- t-Se, -1.5% uniaxial strain parallel to [11-20]: PBEsol+D3(BJ) (remark: doubtful: it relaxed to a cell whose proportions differ from the given one's by over 8%) computed direct band gap 0.109 eV; vs expt.: unstrained Se (P3221): smallest direct gap = 1.95 eV (at an unstated temperature)
- ScTeCl, sheet, +2% uniaxial strain along a shortest lattice vector, other dimensions held: DFT-LDA computed direct band gap 2.003 eV
- Ga4AsP3 (P-43m), +2.4% uniaxial strain parallel to [110]: HSE06@PBE computed direct band gap 1.737 eV
- HfSiC2 (P3m1): DFT (PBE) computed direct band gap 0.937 eV
- MoHfN2O2 (C2/m): r2SCAN meta-GGA computed direct band gap 1.261 eV
- Al5InSb6 (P31m), +2% biaxial strain in the (0001) plane, other dimensions held: DFT (PBE) computed direct band gap 0.592 eV
- ZrHfSe4 (Pc): HSE03 computed direct band gap 1.239 eV
- SnGeSi6 (P3m1): r2SCAN meta-GGA (remark: doubtful: the gap is so narrow that the bands may be crossed or inverted) computed direct band gap 0.204 eV